Simulation summary

Calculations on LiBeP (P6$_3$/mmc) with TPSS yield a mean atomic volume of 11.6 A^3/atom. Measurements on LiBeP (P4/nmm) find a volume of 13.15 Å³/atom (diffraction).